According to r²SCAN, Sc2OsAl [#123] has a density ρ of 7.12 g cm⁻³, a decomposition energy ΔEd (compound minus competing phases) of -5 meV atom⁻¹, a cohesive energy per atom of 5.50 eV/atom and a DOS(EF) of 0.33 per eV per atom.

According to r²SCAN, Hf2Rh3Cd [#123] has an E_f of -0.83 eV/atom.

At the r2SCAN+rVV10 level, BaLa2Te3 [#164] shows a shear modulus of elasticity of 24 GPa and an E-modulus of 62 GPa.

According to r2SCAN+rVV10, Mg2HgCdSe4 [#31] has a density ρ of 5.15 g cm⁻³, a decomposition energy ΔEd (compound minus competing phases) of 25 meV atom⁻¹ and a cohesive energy per atom of 3.02 eV/atom.

According to r²SCAN, C15 CaPt2 [#227] has an E_f of -1.03 eV/atom.

According to DD-RSH-CAM, C5N4 [#161] has a computed bandgap energy of 9.81 eV.

According to r²SCAN, ZrWSi [#62] has an average energy of a set of vacancies of 2.81 eV.

According to r²SCAN, the (123) surface plane of Zn2GaPN4 [#82] (remark: may be polar) has a surface energy γ of 2.51 J m-2.

At the r2SCAN+rVV10 level, Y4RhAg [#216] shows a density ρ of 6.21 g cm⁻³, a decomposition energy ΔEd (compound minus competing phases) of 0 meV atom⁻¹, a cohesive energy per atom of 4.83 eV/atom and a DOS(EF) of 0.82 per eV per atom.

According to r²SCAN, the (001) surface plane of Sr5Sn2Bi [#140] has a surface energy γ of 0.52 J m-2.

At the r2SCAN+rVV10 level, the (12-31) surface plane of Ta3AsTe3 [#176] shows a work function Φ of 4.55 eV.

At the r²SCAN level, Mn6SbO12 [R-3] shows a density ρ of 5.40 g cm⁻³, a decomposition energy ΔEd (compound minus competing phases) of 71 meV atom⁻¹, a cohesive energy per atom of 4.86 eV/atom and a DOS(EF) of 0.19 per eV per atom.

At the r2SCAN+rVV10 level, Y5Ir2Te2 [#64] (remark: the magnetic order is undecided) shows a largest atom-resolved magnetic moment of 0.07 μB, a magnetisation μ0M of 0.05 T and a spin polarization ratio at the Fermi energy (absolute value) of 16 %.

At the r²SCAN level, Mg3Al4Mo(HPO4)4(PO4)4·8H2O [#1] shows a volume of 10.1 Å³/atom.

According to r2SCAN+rVV10, the (100) surface plane of TiSn15H64 [#1] has a surface energy γ of 0.08 J m-2.

According to HSE06, BaTi2O5 [#5] has a computed bandgap energy of 3.70 eV. When BaTi2O5 (C2) is measured, the band gap is 3.4 eV (single crystal, optical absorption edge).